Calculated properties

## Ni₅CoPd₃Pt in Pmm2
r²SCAN results
density ρ: 11.50 g/cm³
average nearest-neighbor distance: 2.534 Å
a-axis length: 2.646 Å
unit-cell edge length b: 3.548 Å
c-axis length: 13.33 Å
mean Ni-site bond distance (CN = 12): 2.608 Å

## Be₂ZnSe₂Te in I4̄m2
GGA-PBEsol results
density ρ: 5.002 g/cm³
average nearest-neighbor distance: 2.319 Å
a-axis length: 3.858 Å
c-axis length: 16.46 Å
mean Be-site bond distance (CN = 4): 2.339 Å

## Ru₇Pb₃ in C2/m
r²SCAN results
density ρ: 13.49 g/cm³
average nearest-neighbor distance: 2.635 Å
a-axis length: 13.13 Å
unit-cell edge length b: 4.594 Å
c-axis length: 5.576 Å
angle between the a and c axes of the conventional cell: 103.4 °

## K2CdGeTe4 in I-42m
HSE results
density ρ: 4.666 g/cm³
average nearest-neighbor distance: 2.895 Å
a-axis length: 8.690 Å
c-axis length: 7.292 Å
mean K-site bond distance (CN = 10): 3.707 Å

## ordered Ga₀.₆₂₅Al₀.₃₇₅As in R3m, R3m ordering, 12% unlike pairs
HSE results
density ρ: 4.675 g/cm³
average nearest-neighbor distance: 2.457 Å
a-axis length: 4.014 Å
c-axis length: 78.60 Å

## RhSn in Pm3̄m
r²SCAN results
density ρ: 10.82 g/cm³
average nearest-neighbor distance: 2.806 Å
a-axis length: 3.240 Å
shortest Rh–X distance (X any atom): 2.806 Å

## ScNiCr₂O₆ in R3
r²SCAN results
remark: not the ground state
density ρ: 5.030 g/cm³
average nearest-neighbor distance: 1.953 Å
a-axis length: 5.060 Å
c-axis length: 13.56 Å
mean Ni-site bond distance (CN = 6): 2.033 Å

## nickel thioindate (NiIn₂S₄) in I4̄
GGA-PBEsol results
density ρ: 4.420 g/cm³
average nearest-neighbor distance: 2.292 Å
a-axis length: 5.310 Å
c-axis length: 11.10 Å
mean Ni-site bond distance (CN = 4): 2.216 Å
lab value: NiIn2S4 (inverse spinel, Fd-3m): density = 4.8 g/cm³

## ScNi₅ in P6/mmm
GGA-PBEsol results
density ρ: 7.595 g/cm³
average nearest-neighbor distance: 2.411 Å
a-axis length: 4.677 Å
c-axis length: 3.906 Å
average first-shell bond length around the Ni site: 2.362 Å
lab value: a = 4.69, c = 3.887 Å (diffraction)

## ZrCd₂Sb in I4̄m2
GGA-PBEsol results
density ρ: 8.516 g/cm³
average nearest-neighbor distance: 3.008 Å
a-axis length: 4.255 Å
c-axis length: 9.432 Å
mean Cd-site bond distance (CN = 12): 3.120 Å

## TiGeO₄ in I4̄m2
r²SCAN results
density ρ: 4.627 g/cm³
average nearest-neighbor distance: 1.897 Å
a-axis length: 3.709 Å
c-axis length: 9.628 Å
mean Ge-site bond distance (CN = 6): 1.894 Å

## Ba₂IrAuIn₄ in Amm2
r²SCAN results
density ρ: 8.458 g/cm³
average nearest-neighbor distance: 2.918 Å
a-axis length: 8.104 Å
unit-cell edge length b: 4.541 Å
mean Au-site bond distance (CN = 9): 3.069 Å

## Ag₃ZrSe₄ in Pc
GGA-PBEsol results
density ρ: 5.978 g/cm³
average nearest-neighbor distance: 2.522 Å
a-axis length: 7.267 Å
unit-cell edge length b: 8.306 Å
c-axis length: 7.048 Å
angle between the a and c axes of the conventional cell: 107.4 °

## Y2Ni3SnGe4 in P-4m2
r²SCAN results
density ρ: 7.350 g/cm³
average nearest-neighbor distance: 2.534 Å
a-axis length: 4.062 Å
c-axis length: 10.45 Å
mean Sn-site bond distance (CN = 8): 2.763 Å

## Ti₂ZrCo₃ in P4/mmm
GGA-PBEsol results
density ρ: 7.478 g/cm³
average nearest-neighbor distance: 2.524 Å
a-axis length: 2.916 Å
c-axis length: 9.499 Å
mean Ti-site bond distance (CN = 8): 2.497 Å

## UCo₄Sn in F4̄3m
GGA-PBEsol results
density ρ: 12.20 g/cm³
average nearest-neighbor distance: 2.542 Å
a-axis length: 6.859 Å
mean Co-site bond distance (CN = 6): 2.425 Å